formula & space group & case & functional & result & experiment \\
\hline
GaCo$_{3}$Hf$_{3}$ & Cmcm & Si-on-Ga substitution (Si$_{\mathrm{Ga}}$), on 1 of 6 sublattice sites & HISS & near-Fermi-level density of states (DOS, window half-width ≈ 0.4 eV) 0.494 states/eV per atom & - \\
InPt$_{2}$Ca$_{2}$(100) slab & C2/c & 19.3 Å thick film & PBEsol & vacuum work function 3.32 eV & - \\
Au$_{9}$Mg$_{2}$(001) slab & C2/m & 6.2 Å thick film & HSE06 & vacuum work function 4.83 eV & - \\
SrLaIr & P3m1 & neutral Ir vacancy, 27-atom cell & r2SCAN & mean outward displacement of first-shell atoms from the defect site 0.112 angstrom; maximum host-atom displacement 0.158 angstrom & - \\
LaNi2Al5 & Immm & (010) surface, 17.5 Å film & HSE06 & near-Fermi-level density of states (DOS, window half-width ≈ 0.2 eV) 0.323 states/eV per atom & - \\
YNi2In & P63/mmc & (10-10) surface, 7.5 Å film & r2SCAN & mean distance to the closest neighbouring atom 2.527 angstrom; film thickness measured between the outermost atomic centers 5.732 angstrom; closest atom–atom distance 2.308 angstrom & - \\
In$_{2}$Pt & Fm$\bar{3}$m & - & PBEsol & cell volume per atom 21.4 A^3/atom & volume 21.37 Å³/atom (diffraction) \\
CsRbHOCl & Cm & neutral O interstitial, 30-atom cell & HSE06 & theoretical largest E$_{g}$ near the Fermi energy 4.233 eV; theoretical HOMO-LUMO energy gap ΔE$_{HL}$ 4.233 eV & - \\